Within PET-OMat-S (machine-learned potential), ZrGa3 (space group I4/mmm) is found to have an average volume per atom of 17.6 A^3/atom. When it is measured, the volume is 17.21 Å³/atom (diffraction). Within DFT-PBEsol, Ta2Nb3WC6 (space group C2/m) is found to have an average volume per atom of 10.8 A^3/atom. Within DFT-r2SCAN, TaNbC (space group P31m) is found to have an average volume per atom of 13.9 A^3/atom. SnCSi6 (space group Pm) was studied in MACE-MPA-0 (machine-learned potential), where its average volume per atom equals 19.4 A^3/atom. Within PET-OMAD-S (machine-learned potential), ZrN (space group P63/mmc) is found to have an average volume per atom of 11.7 A^3/atom. In experiments on ZrN (Fm-3m), the volume is 11.99 Å³/atom (diffraction). Zn2NCl (space group Pna21) was studied in DFT-PBEsol, where its average volume per atom equals 16.2 A^3/atom. Cd5HgSe3Te3 (space group Cm) was studied in DFT-PBEsol, where its average volume per atom equals 31.0 A^3/atom. Within DFT-PBEsol, ordered GaSb0.25As0.75 (space group P-43m) is found to have an average volume per atom of 24.1 A^3/atom. CsKSe3 (space group Cmc21) was studied in DFT-PBE, where its average volume per atom equals 36.3 A^3/atom. Ga2Te3 (space group Cc) was studied in PET-MAD-S 1.6 (machine-learned potential), where its average volume per atom equals 31.9 A^3/atom. Within MACE-MPA-0+D3(BJ) (machine-learned potential), SrPbTi2O6 (space group P4mm) is found to have an average volume per atom of 12.3 A^3/atom. LiGaS2 (space group C2) was studied in PBE+D3(BJ), where its average volume per atom equals 18.7 A^3/atom. Measurements on LiGaS2 (Pna21) find a volume of 20.01 Å³/atom (diffraction). zinc-blende SiGe (space group F-43m) was studied in DFT-PBE, where its average volume per atom equals 21.9 A^3/atom. ordered CuGa0.5In0.5O2 (space group P-3m1) was studied in DFT-PBEsol, where its average volume per atom equals 12.3 A^3/atom. Within DFT-PBE, CsGaSe3 (space group P21/c) is found to have an average volume per atom of 35.6 A^3/atom. Measurements on it find a volume of 32.34 Å³/atom (diffraction). Within DFT-PBE, ordered Mo0.5W0.5O3 (space group P4mm) is found to have an average volume per atom of 14.4 A^3/atom. cuprite-type Ag2O (space group Pn-3m) was studied in DFT-r2SCAN, where its average volume per atom equals 17.9 A^3/atom. Experiment gives it a volume of 17.98 Å³/atom (diffraction). ordered Si0.5Sn0.5 (space group Cm) was studied in DFT-r2SCAN, where its average volume per atom equals 26.9 A^3/atom. ordered Sc0.5In0.5N (space group C2/m) was studied in DFT-PBEsol, where its average volume per atom equals 11.9 A^3/atom. Within PET-OMat-S (machine-learned potential), ordered Hf0.5Ti0.5O2 (space group I-4m2) is found to have an average volume per atom of 12.9 A^3/atom. Ca3AsPO8 (space group R3m) was studied in PBEsol+D3(BJ), where its average volume per atom equals 11.6 A^3/atom. Within DFT-PBE, ZrTa3Si2Ge2 (space group Fmmm) is found to have an average volume per atom of 17.0 A^3/atom. GaS (space group R-3m) was studied in PET-MAD-S 1.6+D3(BJ) (machine-learned potential), where its average volume per atom equals 21.4 A^3/atom. Experimentally, GaS (P63/mmc) has a volume of 21.57 Å³/atom (diffraction). Within DFT-PBEsol, γ-Nb4N3 (space group I4/mmm) is found to have an average volume per atom of 11.6 A^3/atom.